HSE06@PBE gives CdCl2 (space group #164) a computed direct band gap of 4.894 eV. In the lab, CdCl2 (R-3m) shows a band gap of 6.4 eV (single crystal, near-normal-incidence reflectance).